Zn$_{2}$SnSiO$_{6}$ (R3), +2.4% biaxial strain parallel to (0001)
functional: HSE06@PBE
calculated E$_{g}$: 3.76 eV

2H β-GaSe, +1.6% biaxial strain parallel to (0001)
functional: PET-MAD-S 1.6+D3(BJ) (machine-learned potential)
remark: without LO-TO splitting
highest-frequency Γ mode without LO–TO splitting: 298 cm-1
experiment: unstrained GaSe (hexagonal layered (beta), P63/mmc): highest zone-centre phonon = 306.4 cm⁻¹ (single crystal, Raman scattering)

ordered Hg$_{0.5}$Mg$_{0.5}$S (Cm)
functional: PBE
average Mg-site bond length (4 nearest neighbors): 2.479 angstrom

InGa$_{2}$Al$_{3}$N$_{6}$ (Cm)
functional: GW (G0W0@PBE)
calculated E$_{g}$: 3.64 eV

Cu$_{2}$AlGaO$_{4}$ (P$\bar{3}$m1)
functional: r2SCAN
G$_{H}$: 76.29 GPa
modulus of elasticity (Hill average): 200.7 GPa
single-crystal elastic constant C11: 286.0 GPa
single-crystal elastic constant C12: 88.27 GPa
single-crystal elastic constant C13: 100.4 GPa

CsW$_{2}$O$_{6}$ (Fd$\bar{3}$m), +2% biaxial strain parallel to (001), zero out-of-plane strain
functional: SevenNet-0 (machine-learned potential)
E(ε) − E(0): 9.307 meV/atom
mean in-plane normal stress in the tension-positive convention: 4.485 GPa

HfZrGeTiO$_{8}$ (I$\bar{4}$)
functional: SevenNet-0+D3(BJ) (machine-learned potential)
formation energy: -3.01 eV atom⁻¹

Ni4GeSi3 (R3), -2.4% biaxial strain in the (0001) plane
functional: r2SCAN
volume: 11.3 Å3/atom